Calculated properties

Calculations on Zr₃AlC₂ MAX phase [P6₃/mmc] (compare: mixture) with RPBE against the same mixture relaxed again yield a RPBE energy relative to the mixture of competing phases of 0.0 meV atom⁻¹.
With the study of doping limits (r2SCAN+rVV10, against HSE06's band edges), we obtain for aluminum arsenite (AlAsO₃) [R3̄] a depth of the n-type pinning level below the bottom of the conduction band of 1.45 eV and a VBM-referenced Fermi energy at the hole-doping limit of 0.50 eV.
Calculations on LaSeS [P2₁/c] with r²SCAN yield a formation energy of -2.10 eV per atom.
Calculations on a neutral vacant Te site (Va_Te) in TmBiTe₃ [R3m] (in the tellurium-rich limit) with r2SCAN+D4 yield a formation energy E_f of 2.05 eV.
With DD-r2SCANH with spin-orbit coupling, we obtain for CsLi₂PSe₄ [I4̄2m] an energy by which the lowest direct gap exceeds the band gap with the DD-r2SCANH functional of 0.01 eV.
Calculations on Fe2Cu2Ga [R-3m] with r²SCAN yield a magnetic moment per atom of 1.09 μB/atom.
Calculations on a (1 0 0)-oriented double perovskite Ba₂ScTaO₆ surface (atoms: as cut) with G0W0 from r2SCAN, with the vacuum from r2SCAN (remark: from the mean of two faces 2.3 eV apart) yield a G0W0 ionization potential of 5.69 eV and an EA (G0W0) of 0.48 eV.
With an estimate of Ce³⁺'s light (r2SCAN+U ΔSCF and a learned potential's force constants, scaled to measurement), we obtain for NaGdO2 [I41/amd] an estimated Ce³⁺ 5d–4f photoluminescence (PL) energy of 2.62 eV.
With r²SCAN, we obtain for a (1 1 0)-oriented LaCo₂Ga₅ surface [Immm] a surface energy per unit area of 1.37 J m-2.
Calculations on ThTi₇O₁₆ [P1] with r2SCANh yield a magnetic moment per atom of 0.00 μB/atom.
Calculations on a Ni interstitial (Niᵢ) in platinum monosulfide (PtS) [P4₂/m] with the study of a defect (r2SCAN, against HSE06's band edges) yield a defect formation energy at mid-gap under the most favorable growth conditions of 1.24 eV and an interstitial E_f at E_F = E_g/2 (elemental chemical potential) of 1.11 eV.
Calculations on a He interstitial (Heᵢ) in vanadium diphosphide (VP₂) [C2/m] with r²SCAN yield a change in total cell magnetisation on addition of one helium atom of 0.00 Bohr magnetons.
Calculations on a (0 1 0)-oriented CrB-type strontium monosilicide surface with r²SCAN (remark: on (010), N next to Sr, H to Si and Sr) yield a kinetic barrier to dissociation of surface-bound NH₃ with the r2SCAN meta-GGA of 0.71 eV, a DFT-r2SCAN reaction barrier for NH₃ dissociation starting from the free molecule and clean surface of 0.08 eV, a r2SCAN dissociative adsorption energy of NH₃ (adjacent fragments) of -0.98 eV and a DFT-r2SCAN transition-state energy for bond cleavage in NH₃ of 0.078 eV.
With r²SCAN, we obtain for the (102) surface of AgCu2SbSe4 [I-42m] a surface energy per unit area of 0.30 J m-2.
Calculations on Ti₃CrCo₂ [Cmmm] with r²SCAN yield a site magnetic moment (max.) of 1.61 Bohr magnetons, a saturation magnetization of 0.31 T, an abs(P(E_F)) of 13 % and an energy by which FM order is favored over the best competing order of 18 meV per magnetic atom.
Calculations on MgPd₆Pb [P4/mmm] with r²SCAN yield a compression modulus of 145 GPa.
Calculations on Cu12Nb4Te15Se [R3m] with HSEsol yield a theoretical E_gap with SO coupling of 1.41 eV, a ρ of 6.34 g/cm3 and an E_compound − E_competing phases of 0 meV atom⁻¹.
With an optimally tuned hybrid with spin-orbit coupling, we obtain for SrCu₂GeSe₄ [P3₁21] a theoretical band gap of 1.97 eV.
Calculations on a (1 0 0)-oriented SrLa₂Se₄ surface [I4̄2d] with r2SCAN+rVV10 (remark: may be polar) yield a surface energy per unit area of 1.02 J m-2.
With HSE, we obtain for C₆H₄SBr₂ [P2₁/c] a theoretical band gap of 3.42 eV.
Calculations on a (0 0 1)-oriented AgIn₃As₂Se₂ surface [P4̄m2] with r2SCAN+rVV10 yield an IP of 5.84 eV.
With r²SCAN, we obtain for HfTa₅C₆ [C2/m] a ρ × λ of 9.3 10⁻¹⁶ Ω m², a ρ_0λ along the optimal transport axis of 8.8 10⁻¹⁶ Ω m², a highest ρλ among the transport axes of 10.2 10⁻¹⁶ Ω m² and a current spin polarisation (positive for majority spin) of 0.00 %.
With r²SCAN, we obtain for Sr₂TeS [R3̄m] a magnetic moment per atom of 0.00 μB/atom.
With r²SCAN, we obtain for Sr₃TeO₄I₂ [Amm2] a magnetic moment per atom of 0.00 μB/atom.
Calculations on InAlS₃ [P6₁] with r2SCAN+rVV10 yield a formation energy of -1.02 eV per atom.
With r²SCAN, we obtain for La₃AgSnS₇ [P6₃] a magnetic moment per atom of 0.00 μB/atom.
Calculations on thorium tritelluride (ThTe₃) [Cmcm] with r2SCAN+rVV10 yield a theoretical band gap of 0.00 eV.
Calculations on a (1 0 2)-oriented ZnBe₃Te₄ surface [I4̄2m] (slab: large) with the study of adsorption in HSE06 (starting from r2SCAN+rVV10's structures) yield an adsorption energy E_ads of NH₃ calculated with the HSE06 hybrid functional of -1.51 eV.
With r2SCAN+rVV10, we obtain for a (3 1 0)-oriented LiSc₃O₄ surface [Pm3̄m] a surface energy per unit area of 1.71 J m-2.
Calculations on CrNi₆Ga [P4/mmm] with r²SCAN yield a shear modulus of 91 GPa and a modulus of elasticity in tension of 237 GPa.
With HSE, we obtain for foordite (tin niobate) a theoretical band gap of 2.53 eV. Experimentally, it has a band gap of 2.4 eV.
With r²SCAN, we obtain for EuMn7O12 [Im-3] a formation energy of -2.25 eV per atom.